First-principles data

CaAgZn₂ (Fm-3m, No. 225) | MACE-MPA-0 (machine-learned potential) | longitudinal sound speed in the polycrystalline material: 2.935 km/s | aggregate shear-wave velocity V_S: 0.963 km/s | Debye temperature from elastic constants: 120.5 K
ordered Hg₀.₅Zn₀.₅In₂O₄ (F-43m, No. 216) | SevenNet-0 (machine-learned potential) | longitudinal sound speed in the polycrystalline material: 4.995 km/s | aggregate shear-wave velocity V_S: 2.363 km/s | Debye temperature from elastic constants: 327.7 K
Mg2ZrO4 (Fd-3m) | MACE-MPA-0 (machine-learned potential) | longitudinal sound speed in the polycrystalline material: 7.029 km/s | aggregate shear-wave velocity V_S: 3.604 km/s | Debye temperature from elastic constants: 527.3 K
SrMgFeH₆ (F-43m, No. 216) | MACE-MPA-0+D3(BJ) (machine-learned potential) | longitudinal sound speed in the polycrystalline material: 5.376 km/s | aggregate shear-wave velocity V_S: 2.796 km/s | Debye temperature from elastic constants: 449.3 K
full-Heusler TaFe₂Al | MACE-MPA-0 (machine-learned potential) | longitudinal sound speed in the polycrystalline material: 6.373 km/s | aggregate shear-wave velocity V_S: 3.466 km/s | Debye temperature from elastic constants: 490.5 K
Cr (Im-3m, No. 229) | SevenNet-l3i5 (machine-learned potential) | longitudinal sound speed in the polycrystalline material: 7.084 km/s | aggregate shear-wave velocity V_S: 3.434 km/s | Debye temperature from elastic constants: 507.4 K; vs measured: longitudinal speed of sound = 6608 m/s (293 K), transverse speed of sound = 4.01 km/s, Debye temperature = 630 K (low-temperature value)
ZnO (Fm-3m, No. 225), fixed NiO cell | SevenNet-l3i5 (machine-learned potential) | longitudinal sound speed in the polycrystalline material: 6.965 km/s | aggregate shear-wave velocity V_S: 3.323 km/s | Debye temperature from elastic constants: 526.9 K; vs measured: unstrained ZnO (P63mc): longitudinal speed of sound = 6.4 km/s (300 K), Debye temperature = 414 K (calorimetric, T→0 limit from published cryogenic heat capacities); unstrained ZnO (wurtzite, P63mc): transverse speed of sound = 2.857 km/s (single crystal, 298 K, Hill average from single-crystal constants, ultrasonic pulse)
infinite-layer CaFeO₂ (P4/mmm, No. 123) | DFT (PBEsol) | longitudinal sound speed in the polycrystalline material: 7.165 km/s | aggregate shear-wave velocity V_S: 4.244 km/s | Debye temperature from elastic constants: 623.2 K
cubic perovskite SrRuO₃ | CHGNet 0.3.0 (machine-learned potential) | longitudinal sound speed in the polycrystalline material: 5.876 km/s | aggregate shear-wave velocity V_S: 2.670 km/s | Debye temperature from elastic constants: 384.7 K; vs measured: SrRuO3 (Pnma): longitudinal speed of sound = 6.31 km/s (at 97% of the theoretical density, at room temperature, by ultrasonic pulse-echo, on a sintered polycrystal), transverse speed of sound = 3.083 km/s (polycrystal, 295 K, experimental column of Table IV), Debye temperature = 448 K (polycrystal, from elastic constants, speeds of sound)
AuNi₃ (Pm-3m, No. 221) | MACE-MPA-0 (machine-learned potential) | longitudinal sound speed in the polycrystalline material: 4.738 km/s | aggregate shear-wave velocity V_S: 2.490 km/s | Debye temperature from elastic constants: 355.6 K
ordered Ba₀.₅Ca₀.₅ZrO₃ (Fm-3m, No. 225) | MACE-MPA-0 (machine-learned potential) | longitudinal sound speed in the polycrystalline material: 7.270 km/s | aggregate shear-wave velocity V_S: 4.077 km/s | Debye temperature from elastic constants: 548.8 K
CaCr₂O₄ (Imma, No. 74) | DFT (PBEsol) | longitudinal sound speed in the polycrystalline material: 6.302 km/s | aggregate shear-wave velocity V_S: 3.123 km/s | Debye temperature from elastic constants: 471.6 K
rocksalt SnS (Fm-3m, No. 225), fixed SnSe cell | DFT (r2SCAN) | longitudinal sound speed in the polycrystalline material: 3.997 km/s | aggregate shear-wave velocity V_S: 2.432 km/s | Debye temperature from elastic constants: 265.9 K; vs measured: unstrained SnS (Pnma): longitudinal speed of sound = 3715 m/s (ultrasonic pulse echo), transverse speed of sound = 1701 m/s, or 1.701 km/s (ultrasonic pulse echo), Debye temperature = 190 K (effective lattice temperature seen by Sn, high-temperature region, 119Sn Mössbauer recoil-free fraction)
ordered Nb₀.₅Ta₀.₅Mo (Fm-3m, No. 225) | PET-OMat-S (machine-learned potential) | longitudinal sound speed in the polycrystalline material: 5.064 km/s | aggregate shear-wave velocity V_S: 2.237 km/s | Debye temperature from elastic constants: 293.0 K
Ni₃Si (Pm-3m, No. 221) | CHGNet 0.3.0 (machine-learned potential) | longitudinal sound speed in the polycrystalline material: 5.917 km/s | aggregate shear-wave velocity V_S: 2.399 km/s | Debye temperature from elastic constants: 367.2 K
Sc₃BBi (Pm-3m, No. 221) | DFT (PBEsol) (remark: doubtful: differences from other cells or methods may come from unequal k-meshes, smearings or other settings) | longitudinal sound speed in the polycrystalline material: 5.408 km/s | aggregate shear-wave velocity V_S: 3.357 km/s | Debye temperature from elastic constants: 407.1 K